DFT results

When InN (indium nitride) (-1.5% strain applied along the [0001] axis) is calculated with PET-MAD-S 1.6 (machine-learned potential), the volume is 15.4 Å³ per atom. Experimentally, unstrained InN (P63mc) has a volume of 15.39 Å³/atom (diffraction). We ran DFT-PBE on Co₂Ge (cobalt germanide) (#62) (-0.75% strain applied along the [100] axis) and found that its density of states within about 0.4 eV of the Fermi level is 1.018 states/eV per atom, its spin polarisation near the Fermi level is -29.04 %, its largest spin moment on one atom is 0.772 μB, its energy relative to the unstrained cell is 0.475 meV/atom and its uniaxial stress, positive in tension is -1.651 GPa.